Formula	Space group	Case	Method	Volume per atom [Å³/atom]	lab value
LiCuZr4Sb6 (lithium copper zirconium antimonide)	I-42m, No. 121	uniaxially strained by -2% along [110]	PET-OMat-S (machine-learned potential)	22.5	-
InI (indium iodide)	P63/mmc, No. 194	-	PET-OMAD-S (machine-learned potential)	49.5	InI (Cmcm): volume = 37.35 Å³/atom (diffraction)
WRuO4 (tungsten ruthenium oxide)	Cmmm, No. 65	biaxial ε∥ = +2%, (010) plane	DFT-r2SCAN	11.2	-
PbCdSe2 (lead cadmium selenide)	R-3m, No. 166	-	DFT-r2SCAN	26.1	-
Hf3Zr	Pmm2	at 1 GPa	PET-OMat-S (machine-learned potential)	22.4	-
Rb4PtPdF12	R-3m	at 6 GPa	PW91	15.2	-
ordered Ga0.5Al0.5P	Cm, No. 8	uniaxially strained by +2.4% along [010]	DFT-r2SCAN	20.6	-
Cu2GaAlO4 (copper gallium aluminum oxide)	P-3m1, No. 164	uniaxially strained by +1% along [11-20]	DFT-PBEsol	10.5	-
Ga3N2As	P3m1, No. 156	biaxial ε∥ = +0.5%, (0001) plane	DFT-PBEsol	14.8	-
HfTe2 (hafnium telluride)	P-3m1, No. 164	-	vdW-DF2	35.2	-
wurtzite InP	-	-	LAK	26.7	InP (F-43m): volume = 25.27 Å³/atom (diffraction)
layered hexagonal ScN	-	-	revPBE+D3(BJ)-ATM	13.2	ScN (Fm-3m): volume = 11.39 Å³/atom (diffraction)
In5AlPSb5	Cm, No. 8	uniaxially strained by +2% along [100]	DFT (LDA)	31.4	-
InAlAsSb	Pmm2, No. 25	biaxial ε∥ = +0.5%, (001) plane	DFT-PBEsol	29.3	-
ScInN2	R-3m	-	PW91	12.4	-
Zn2SSe	R3m	+1.2% uniaxial strain along [0001]	SevenNet-0 (machine-learned potential)	22.0	-